DFT results

Calculations on rutile GeO2 with HSE06@PBE yield a calculated VBM–CBM gap of 3.43 eV. Experimentally, it has a band gap of 4.68 eV (rutile, 10 K, optical absorption).

With HSE, we obtain for a 2D sheet of HfSnS2Se2 [Pm] (2-layer-thick film) a calculated VBM–CBM gap of 0.18 eV.

Calculations on a (001)-oriented YNbO4 surface [P2/c] (5.3 Å slab) with HSE06@PBE yield a calculated VBM–CBM gap of 6.08 eV. When bulk YNbO4 (C2/c) is measured, the optical gap is 4.1 eV (absorbance spectrum).

With HSE06@PBE, we obtain for the (11-20) surface of CdZnSeTe [P3m1] (8.7 Å film) a calculated VBM–CBM gap of 2.33 eV.

With GGA-PBE, we obtain for a (100)-oriented TiCrSi2 surface [Imm2] (8.9 Å slab) (remark: doubtful) a calculated VBM–CBM gap of 0.00 eV.

Calculations on LaScO3 [R-3c] with PBE0 yield a calculated VBM–CBM gap of 6.59 eV. Experimentally, LaScO3 (Pnma) has a band gap of 6.0 eV (onset of optical conductivity).

Calculations on the (10-10) surface of 4H-ZnS [P63mc] (13.3 Å film) with HSEsol yield a calculated VBM–CBM gap of 2.87 eV. Experimentally, bulk ZnS (4H, P63mc) has a band gap of 3.85 eV.

With rSCAN, we obtain for AgAuPdSn [Pmn21] a calculated VBM–CBM gap of 0.00 eV.

Calculations on GeSi2N4 [P21/m] with optB88-vdW yield a calculated VBM–CBM gap of 3.62 eV.

Calculations on WSSe [R3m] with HSE06@PBE yield a calculated VBM–CBM gap of 1.24 eV. As measured, WSSe (R3m) has an optical gap of 1.77 eV (film, 1 layer, 295 K, micro-photoluminescence peak).

Calculations on a 2D sheet of Janus SnSSe (1-layer slab) with LDA yield a calculated VBM–CBM gap of 0.85 eV. In the lab, SnSSe (alloy, P-3m1) shows a band gap of 1.59 eV (nanostructure, diffuse reflectance).

Calculations on Ga3As2Sb [Imm2] with r2SCANh yield a calculated VBM–CBM gap of 1.03 eV.

With r2SCAN+rVV10, we obtain for the (11-20) surface of VWCN [R3m] (9.0 Å film) a calculated VBM–CBM gap of 0.00 eV.

Calculations on a (010)-oriented WSiGe surface [Pmmn] (12.1 Å slab) with GGA-PBE yield a calculated VBM–CBM gap of 0.00 eV.

Calculations on a 2D sheet of Sb2Se3 [Pnma] (2-layer-thick film) with PBE+D3(BJ) yield a calculated VBM–CBM gap of 0.74 eV. Measurements on bulk Sb2Se3 (orthorhombic, Pnma) find a band gap of 1.2 eV.

Calculations on a (11-20)-oriented AlInO3 surface [R3c] (10.4 Å slab) with GGA-PBE yield a calculated VBM–CBM gap of 1.73 eV.